rev-vdW-DF2 gives VZrSSe₃ (#156) a theoretical E_gap of 0.00 eV. optB88-vdW gives CaLaAlO₄ (#107) (+3% biaxial strain in the (110) plane, other dimensions held) a theoretical E_gap of 3.02 eV. LDA gives YSc₆InN₈ (#12) a theoretical E_gap of 0.25 eV. PBE gives Ga₂TiO₅ (#15) (+1.6% uniaxial strain along [010], other dimensions held) a theoretical E_gap of 2.22 eV. HSE06@PBE gives Ba2ZrS4 (I4/mmm) (+1% biaxial strain in the (001) plane, other dimensions held) a theoretical E_gap of 1.64 eV. r²SCAN+SOC predicts that Cu₃GaN (#221) (at 10 GPa) has a theoretical E_gap of 0.00 eV. In the lab, ZnSnO3 (phase not stated) shows a band gap of 3.5 eV (1e+20 carriers per cm³). PBE predicts that ZnSnO₃ (#12) (+1.6% biaxial strain in the (100) plane, other dimensions held) has a theoretical E_gap of 0.52 eV. When unstrained AgO4I (I41/a) is measured, the band gap is 1.69 eV (direct). vdW-DF gives AgO₄I (#121) (+1% biaxial strain in the (001) plane) a theoretical E_gap of 0.19 eV. PBE+D3(BJ) predicts that AlBN₂ (#187) has a theoretical E_gap of 1.97 eV. Experiment gives ScN (Fm-3m) a band gap of 0.9 eV. r²SCAN predicts that h-ScN has a theoretical E_gap of 0.81 eV. RPBE predicts that α-LiAlO₂ (+1.6% uniaxial strain along [1-100]) has a theoretical E_gap of 6.05 eV. PBE predicts that Ge₅As₃ (#123) (P4/mmm order with 58% unlike pairs) has a theoretical E_gap of 0.00 eV. As measured, unstrained Co9S8 (Fm-3m) has a band gap of 0 eV (metallic, no gap). PBE predicts that pentlandite Co₉S₈ (+1.5% biaxial strain in the (001) plane) has a theoretical E_gap of 0.00 eV. TPSS predicts that Hf2N2Te (P-3m1) has a theoretical E_gap of 0.00 eV. PBE0 predicts that Cs₂CuScCl₆ (#164) (on the lattice of Cs2CuAlCl6) has a theoretical E_gap of 4.36 eV. When GaAs0.5Sb0.5 (alloy, F-43m) is measured, the band gap is 0.81 eV. MS2 predicts that ordered GaAs₀.₅Sb₀.₅ (#156) has a theoretical E_gap of 0.00 eV. vdW-DF-cx predicts that MnPtTe2 (Pmma) (+2% uniaxial strain along [100], other dimensions held) has a theoretical E_gap of 0.00 eV. PBEsol gives CoPdNi2Si8 (Cm) (at 1.5 GPa) a theoretical E_gap of 0.00 eV. SCAN gives Y₂Re₄SiGeC₂ (#38) (at 12 GPa) a theoretical E_gap of 0.00 eV. LDA predicts that Pt₃S₄Se₂ (#164) (+1.5% biaxial strain in the (0001) plane) has a theoretical E_gap of 0.00 eV. PBEsol predicts that Ta2TiVC4 (P2/m) (+1% biaxial strain in the (001) plane) has a theoretical E_gap of 0.00 eV. PBEsol+SOC predicts that PbGe₃ (#115) has a theoretical E_gap of 0.00 eV. PBE+D3(BJ) predicts that Sn₃S₂Se₄ (#8) has a theoretical E_gap of 0.56 eV. HSE06@PBE predicts that K₂SrH₂Br₂ (#123) has a theoretical E_gap of 4.03 eV. Experimentally, unstrained ZnGeN2 (Pna21) has a band gap of 3.2 eV (powder, diffuse reflectance at room temperature). RPBE predicts that ZnGeN2 (P3m1) (on the lattice of ZnSiN2) has a theoretical E_gap of 0.00 eV. PBE gives In₂GaAlO₆ (#146) (+2.25% uniaxial strain along [0001], other dimensions held) a theoretical E_gap of 1.74 eV. PBEsol gives RbLaTiO₄ (#107) (-2.4% biaxial strain in the (100) plane) a theoretical E_gap of 2.53 eV. GW (G₀W₀@PBE) predicts that LiBaAs (#187) has a theoretical E_gap of 1.09 eV. PBE gives InB₂P₃ (#146) (+2% biaxial strain in the (11-20) plane) a theoretical E_gap of 0.29 eV. Experiment gives unstrained KTaO3 (perovskite, Pm-3m) a band gap of 3.6 eV. GW (G₀W₀@LDA) gives cubic perovskite KTaO₃ (+1.6% biaxial strain in the (001) plane) a theoretical E_gap of 3.44 eV. As measured, unstrained GeO2 (hexagonal, quartz type, P3121) has a band gap of 6.6 eV. PBE gives α-quartz GeO₂ (-2% biaxial strain in the (10-10) plane) a theoretical E_gap of 3.23 eV. Measurements on unstrained HfO2 (monoclinic, P21/c) find a band gap of 5.7 eV. LDA gives HfO₂ (#137) (-1% biaxial strain in the (001) plane) a theoretical E_gap of 4.47 eV.